Relaxed structures from a DFT study of Ag on Zr's site in HfZrO4 (Cmmm)

They can include metastable forms and reference structures, such as a clean host or a free molecule. Learned potentials proposed many of the starting structures, and made any amorphous part.

A periodic cell (AgHf12O48Zr11, charge -3), relaxed in HSE06:
72
Lattice="6.855 -6.8707 0 -6.855 -6.8707 0 0 0 -9.7154" pbc="T T T"
Hf -3.425 -10.294 -9.699
Hf -3.425 -3.451 -9.699
O -0.018 -12.406 -8.1
Zr 0.002 -10.306 -8.1
O -3.425 -9.133 -8.1
O 3.429 -8.939 -8.1
O 0.022 -8.208 -8.099
Ag -3.44 -6.874 -8.099
Zr 3.428 -6.873 -8.1
O 0.021 -5.536 -8.1
O 3.431 -4.806 -8.1
O -3.423 -4.613 -8.1
Zr 0.002 -3.435 -8.1
O -0.016 -1.337 -8.1
Hf -3.425 -10.295 -6.5
O -1.322 -10.304 -6.478
O 1.327 -10.312 -6.478
Hf -0.001 -6.871 -6.472
O 2.115 -6.871 -6.473
O 4.742 -6.873 -6.474
Hf -3.425 -3.452 -6.5
O -1.322 -3.439 -6.478
O 1.327 -3.435 -6.478
Hf 0.001 0 -6.472
O -4.92 -6.868 -6.205
O -1.933 -6.872 -6.21
Zr 0.002 -10.307 -4.858
O -3.426 -9.007 -4.859
Zr -3.425 -6.873 -4.906
Zr 3.429 -6.873 -4.854
O -3.424 -4.738 -4.858
Zr 0.002 -3.437 -4.858
O -0.096 -12.392 -4.838
O 3.429 -8.968 -4.843
O 0.096 -8.222 -4.838
O 0.096 -5.521 -4.838
O 3.43 -4.777 -4.842
O -0.093 -1.352 -4.838
O 1.336 -10.354 -3.242
O -1.331 -10.26 -3.242
Hf -6.831 -6.872 -3.242
O -4.79 -6.872 -3.242
O -2.062 -6.873 -3.242
Hf -0.02 -6.872 -3.241
O 2.102 -6.872 -3.243
O 4.756 -6.874 -3.242
O -1.331 -3.482 -3.242
Hf -3.425 -3.433 -3.242
O 1.335 -3.39 -3.242
Hf 3.43 -3.441 -3.242
O -0.094 -12.392 -1.646
Zr 0.003 -10.307 -1.626
O -3.427 -9.006 -1.625
O 3.428 -8.968 -1.642
O 0.097 -8.223 -1.646
Zr -3.425 -6.872 -1.578
Zr 3.429 -6.872 -1.629
O 0.096 -5.521 -1.646
O 3.429 -4.777 -1.643
O -3.425 -4.738 -1.625
Zr 0.003 -3.436 -1.626
O -0.092 -1.352 -1.646
O -4.92 -6.87 -0.279
O -1.933 -6.873 -0.275
O -1.322 -10.304 -0.007
O 1.327 -10.311 -0.006
Hf -6.853 -6.871 -0.012
Hf -0.001 -6.871 -0.011
O 2.115 -6.872 -0.011
O 4.742 -6.873 -0.011
O -1.322 -3.438 -0.007
O 1.327 -3.434 -0.006

A periodic cell (AgHf12O48Zr11, charge +1), relaxed in DD-RSH-CAM with forces of up to 0.14 eV/Å left:
72
Lattice="6.855 -6.8707 0 -6.855 -6.8707 0 0 0 -9.7154" pbc="T T T"
Hf 0.011 -6.877 -9.694
O 2.09 -6.877 -9.711
O 4.745 -6.878 -9.71
Hf 6.824 -6.878 -9.697
O -4.722 -6.877 -9.63
O -2.153 -6.878 -9.63
O -0.033 -12.42 -8.097
Zr -0.009 -10.313 -8.096
O 3.417 -9.03 -8.096
O -3.438 -8.875 -8.096
O 0.014 -8.206 -8.096
Ag -3.437 -6.877 -8.096
Zr 3.418 -6.877 -8.096
O 0.013 -5.548 -8.096
O -3.437 -4.881 -8.096
O 3.418 -4.726 -8.096
Zr -0.01 -3.442 -8.097
O -0.033 -1.335 -8.096
O -4.721 -6.877 -6.563
O -2.153 -6.877 -6.563
Hf -3.437 -10.292 -6.461
O -1.342 -10.308 -6.477
O 1.323 -10.319 -6.477
Hf 0.012 -6.877 -6.497
O 2.09 -6.877 -6.481
O 4.745 -6.877 -6.482
Hf 6.825 -6.877 -6.497
Hf -3.437 -3.463 -6.46
O -1.343 -3.447 -6.477
O 1.323 -3.436 -6.477
O 0.02 -12.43 -4.869
Zr -0.009 -10.313 -4.861
O -3.437 -8.971 -4.851
O 3.418 -8.996 -4.871
O -0.04 -8.195 -4.87
Zr -3.436 -6.878 -4.863
Zr 3.418 -6.877 -4.854
O -0.04 -5.56 -4.869
O -3.437 -4.784 -4.851
O 3.418 -4.759 -4.871
Zr -0.009 -3.441 -4.862
O 0.02 -1.324 -4.869
O -1.339 -10.329 -3.238
O 1.32 -10.296 -3.239
O -4.747 -6.877 -3.239
O -2.127 -6.877 -3.238
Hf -0.019 -6.878 -3.239
O 2.087 -6.877 -3.238
O 4.749 -6.877 -3.238
O 1.32 -3.459 -3.238
Hf -3.437 -3.445 -3.238
O -1.339 -3.426 -3.238
Hf 3.418 -3.439 -3.238
Hf 0 -0.007 -3.237
O 0.02 -12.43 -1.607
Zr -0.01 -10.312 -1.616
O -3.437 -8.971 -1.626
O 3.417 -8.996 -1.606
O -0.039 -8.194 -1.607
Zr -3.438 -6.877 -1.615
Zr 3.418 -6.877 -1.623
O -0.039 -5.56 -1.607
O -3.437 -4.784 -1.626
O 3.418 -4.759 -1.606
Zr -0.01 -3.443 -1.615
O 0.021 -1.325 -1.608
Hf -3.437 -10.291 -0.016
O -1.343 -10.307 0
O 1.323 -10.318 0
Hf -3.437 -3.462 -0.017
O -1.343 -3.447 0
O 1.324 -3.437 0

A periodic cell (AgHf12O48Zr11, net moment 1 μB), relaxed in DD-RSH-CAM with forces of up to 0.14 eV/Å left:
72
Lattice="6.855 -6.8707 0 -6.855 -6.8707 0 0 0 -9.7154" pbc="T T T"
O -4.731 -6.872 -9.669
O -2.122 -6.872 -9.665
Hf 0.012 -6.872 -9.706
Hf 6.847 -6.872 -9.706
O -0.007 -12.415 -8.1
Zr 0.002 -10.307 -8.099
O -3.426 -9.036 -8.1
O 3.429 -8.971 -8.1
O 0.01 -8.2 -8.1
Ag -3.426 -6.872 -8.099
Zr 3.429 -6.872 -8.099
O 0.01 -5.544 -8.099
O 3.429 -4.773 -8.1
O -3.426 -4.709 -8.1
Zr 0.002 -3.436 -8.099
O -0.007 -1.329 -8.1
Hf -3.426 -10.306 -6.482
O -1.324 -10.32 -6.477
O 1.328 -10.294 -6.477
O -4.73 -6.872 -6.535
O -2.12 -6.872 -6.53
Hf 0.011 -6.872 -6.492
O 2.097 -6.872 -6.479
O 4.762 -6.872 -6.479
Hf 6.847 -6.872 -6.494
Hf -3.425 -3.438 -6.482
O -1.324 -3.424 -6.477
O 1.327 -3.45 -6.477
O 0.032 -12.421 -4.87
Zr 0.002 -10.308 -4.863
O -3.427 -8.976 -4.864
O 3.429 -8.975 -4.853
O -0.027 -8.194 -4.868
Zr -3.426 -6.872 -4.881
Zr 3.429 -6.872 -4.855
O -0.027 -5.55 -4.868
O -3.427 -4.768 -4.864
O 3.429 -4.769 -4.853
Zr 0.003 -3.436 -4.863
O 0.032 -1.323 -4.87
O -1.327 -10.316 -3.242
O 1.33 -10.299 -3.242
Hf -6.839 -6.872 -3.243
O -4.742 -6.872 -3.241
O -2.109 -6.872 -3.243
Hf -0.012 -6.872 -3.242
O 2.091 -6.872 -3.242
O 4.767 -6.872 -3.242
Hf -3.426 -3.433 -3.242
O -1.327 -3.428 -3.242
O 1.33 -3.445 -3.242
Hf 3.429 -3.44 -3.242
O 0.031 -12.422 -1.616
Zr 0.001 -10.307 -1.621
O -3.425 -8.977 -1.62
O 3.429 -8.975 -1.631
O -0.029 -8.194 -1.615
Zr -3.426 -6.872 -1.603
Zr 3.429 -6.872 -1.629
O -0.029 -5.55 -1.615
O -3.425 -4.768 -1.62
O 3.429 -4.769 -1.631
Zr 0.001 -3.437 -1.621
O 0.031 -1.323 -1.616
Hf -3.426 -10.306 -0.002
O -1.324 -10.321 -0.007
O 1.327 -10.295 -0.007
O 2.097 -6.872 -0.005
O 4.761 -6.872 -0.005
Hf -3.426 -3.438 -0.002
O -1.324 -3.424 -0.007
O 1.327 -3.449 -0.007

A periodic cell (AgHf12O48Zr11, charge -1, net moment 2 μB), relaxed in DD-RSH-CAM:
72
Lattice="6.855 -6.8707 0 -6.855 -6.8707 0 0 0 -9.7154" pbc="T T T"
Hf -3.428 -10.284 -9.713
Hf -6.851 -6.871 -9.713
Hf -3.428 -3.46 -9.713
O -0.013 -12.413 -8.1
Zr 0.002 -10.307 -8.1
O -3.426 -9.01 -8.1
O 3.429 -8.985 -8.1
O 0.016 -8.202 -8.099
Ag -3.425 -6.872 -8.1
Zr 3.429 -6.872 -8.1
O 0.016 -5.542 -8.099
O 3.429 -4.76 -8.1
O -3.425 -4.734 -8.1
Zr 0.001 -3.436 -8.1
O -0.012 -1.331 -8.1
Hf -3.424 -10.284 -6.487
O -1.322 -10.307 -6.477
O 1.327 -10.306 -6.479
Hf -6.85 -6.872 -6.483
Hf -0.001 -6.872 -6.487
O 2.108 -6.872 -6.482
O 4.751 -6.872 -6.48
Hf -3.424 -3.461 -6.487
O -1.322 -3.436 -6.477
O 1.327 -3.439 -6.479
O -4.803 -6.872 -6.406
O -2.047 -6.873 -6.404
O -0.016 -12.412 -4.857
Zr 0.005 -10.307 -4.861
O -3.429 -8.989 -4.853
O 3.427 -8.979 -4.861
O 0.022 -8.202 -4.857
Zr -3.428 -6.872 -4.887
Zr 3.426 -6.872 -4.861
O 0.022 -5.541 -4.857
O -3.428 -4.756 -4.854
O 3.428 -4.765 -4.861
Zr 0.004 -3.437 -4.862
O -0.015 -1.332 -4.857
O -1.326 -10.301 -3.244
O 1.33 -10.314 -3.24
Hf 3.429 -10.3 -3.242
Hf -6.84 -6.872 -3.24
O -4.763 -6.872 -3.241
O -2.089 -6.872 -3.243
Hf -0.011 -6.872 -3.243
O 2.1 -6.872 -3.24
O 4.758 -6.872 -3.244
O -1.326 -3.442 -3.244
O 1.329 -3.431 -3.24
Hf 3.429 -3.445 -3.242
O -0.019 -12.412 -1.627
Zr -0.001 -10.307 -1.622
O -3.424 -8.989 -1.631
O 3.43 -8.979 -1.624
O 0.019 -8.202 -1.627
Zr -3.424 -6.872 -1.597
Zr 3.431 -6.872 -1.623
O 0.019 -5.541 -1.627
O -3.423 -4.756 -1.631
O 3.431 -4.765 -1.623
Zr -0.001 -3.436 -1.622
O -0.018 -1.332 -1.627
O -4.805 -6.872 -0.08
O -2.048 -6.873 -0.079
O -1.324 -10.309 -0.005
O 1.326 -10.308 -0.007
Hf -0.002 -6.872 0
O 2.107 -6.872 -0.004
O 4.751 -6.873 -0.002
O -1.324 -3.434 -0.005
O 1.326 -3.437 -0.007

A periodic cell (AgHf12O48Zr11, charge -2, net moment 1 μB), relaxed in DD-RSH-CAM:
72
Lattice="6.855 -6.8707 0 -6.855 -6.8707 0 0 0 -9.7154" pbc="T T T"
Hf -3.426 -10.273 -9.709
Hf -3.426 -3.471 -9.709
O -0.013 -12.41 -8.101
Zr 0.002 -10.307 -8.1
O -3.426 -9.009 -8.1
O 3.429 -8.986 -8.1
O 0.016 -8.205 -8.098
Ag -3.427 -6.872 -8.1
Zr 3.429 -6.872 -8.1
O 0.016 -5.539 -8.098
O 3.429 -4.759 -8.1
O -3.426 -4.735 -8.1
Zr 0.002 -3.436 -8.1
O -0.012 -1.334 -8.101
Hf -3.425 -10.274 -6.491
O -1.323 -10.295 -6.48
O 1.327 -10.32 -6.481
Hf -6.835 -6.872 -6.477
Hf -0.01 -6.872 -6.471
O 2.117 -6.872 -6.481
O 4.747 -6.872 -6.482
Hf -3.425 -3.471 -6.491
O -1.323 -3.449 -6.48
O 1.327 -3.424 -6.481
O -4.86 -6.871 -6.29
O -1.973 -6.872 -6.262
Zr 0.003 -10.307 -4.859
O -3.427 -9.001 -4.851
O 3.43 -8.98 -4.863
Zr -3.423 -6.872 -4.891
Zr 3.431 -6.872 -4.863
O 3.43 -4.764 -4.863
O -3.427 -4.743 -4.851
Zr 0.003 -3.437 -4.859
O -0.062 -12.401 -4.847
O 0.074 -8.216 -4.842
O 0.074 -5.528 -4.842
O -0.062 -1.343 -4.847
O -1.328 -10.281 -3.243
O 1.331 -10.334 -3.241
Hf 3.429 -10.297 -3.242
Hf -6.839 -6.872 -3.243
O -4.782 -6.872 -3.244
O -2.07 -6.872 -3.24
Hf -0.012 -6.872 -3.241
O 2.11 -6.872 -3.242
O 4.748 -6.872 -3.242
O -1.327 -3.463 -3.243
O 1.331 -3.41 -3.241
Hf 3.429 -3.447 -3.242
O -0.071 -12.399 -1.642
Zr 0.001 -10.307 -1.625
O -3.425 -9.001 -1.633
O 3.428 -8.98 -1.621
O 0.065 -8.214 -1.637
Zr -3.429 -6.872 -1.593
Zr 3.427 -6.872 -1.621
O 0.065 -5.53 -1.637
O 3.428 -4.764 -1.621
O -3.424 -4.743 -1.633
Zr 0 -3.436 -1.625
O -0.071 -1.345 -1.642
O -4.878 -6.872 -0.222
O -1.992 -6.873 -0.194
O -1.324 -10.295 -0.003
O 1.326 -10.32 -0.004
Hf -6.841 -6.872 -0.013
Hf -0.017 -6.872 -0.007
O 2.112 -6.872 -0.002
O 4.741 -6.872 -0.003
O -1.324 -3.449 -0.003
O 1.326 -3.424 -0.004

A periodic cell (AgHf12O48Zr11, charge -3), relaxed in DD-RSH-CAM with forces of up to 0.14 eV/Å left:
72
Lattice="6.855 -6.8707 0 -6.855 -6.8707 0 0 0 -9.7154" pbc="T T T"
Hf -3.425 -10.305 -9.701
Hf -3.425 -3.44 -9.7
O -0.013 -12.408 -8.1
Zr 0.002 -10.307 -8.1
O -3.425 -9.158 -8.1
O 3.429 -8.933 -8.1
O 0.016 -8.206 -8.1
Ag -3.439 -6.873 -8.099
Zr 3.428 -6.873 -8.1
O 0.015 -5.538 -8.1
O 3.43 -4.812 -8.1
O -3.423 -4.588 -8.1
Zr 0.001 -3.436 -8.1
O -0.011 -1.336 -8.1
Hf -3.425 -10.305 -6.499
O -1.317 -10.308 -6.478
O 1.321 -10.308 -6.477
Hf -6.853 -6.871 -6.47
Hf -0.002 -6.871 -6.47
O 2.119 -6.871 -6.471
O 4.738 -6.873 -6.472
Hf -3.425 -3.441 -6.499
O -1.317 -3.435 -6.478
O 1.321 -3.438 -6.477
O -4.92 -6.869 -6.192
O -1.933 -6.872 -6.196
Zr 0.001 -10.307 -4.857
O -3.426 -9.013 -4.862
Zr -3.425 -6.873 -4.902
Zr 3.429 -6.873 -4.853
O -3.425 -4.731 -4.861
Zr 0.002 -3.437 -4.858
O -0.09 -12.394 -4.837
O 3.429 -8.967 -4.838
O 0.091 -8.221 -4.838
O 0.091 -5.523 -4.837
O 3.43 -4.778 -4.838
O -0.088 -1.35 -4.838
O 1.331 -10.351 -3.242
O -1.327 -10.264 -3.242
Hf -6.832 -6.872 -3.242
O -4.787 -6.872 -3.242
O -2.065 -6.872 -3.242
Hf -0.02 -6.872 -3.241
O 2.106 -6.872 -3.242
O 4.752 -6.873 -3.242
O -1.327 -3.479 -3.242
Hf -3.425 -3.434 -3.242
O 1.331 -3.393 -3.242
Hf 3.43 -3.44 -3.242
O -0.089 -12.394 -1.647
Zr 0.002 -10.307 -1.626
O -3.427 -9.013 -1.623
O 3.428 -8.967 -1.646
O 0.093 -8.221 -1.647
Zr -3.425 -6.872 -1.582
Zr 3.429 -6.872 -1.631
O 0.091 -5.523 -1.647
O 3.429 -4.778 -1.647
O -3.425 -4.731 -1.623
Zr 0.003 -3.436 -1.626
O -0.087 -1.35 -1.647
O -4.92 -6.87 -0.291
O -1.933 -6.873 -0.289
O -1.317 -10.307 -0.007
O 1.322 -10.308 -0.007
Hf -6.852 -6.871 -0.013
Hf -0.002 -6.871 -0.013
O 2.119 -6.872 -0.012
O 4.738 -6.873 -0.013
O -1.317 -3.435 -0.007
O 1.322 -3.437 -0.006
